1. Hf1 In2 Mg1 O6 (R3): DFT-PBEsol static k value 14.6
2. fergusonite LuTaO4 (C2/c), ε_[001] = -1.5%, uniaxial: DFT-PBEsol static k value 19.7 [lab value: unstrained LuTaO4 (M'-type fergusonite, P2/a, P2/c): static permittivity = 16.2 (ceramic, 300 K, infrared reflectivity fit)]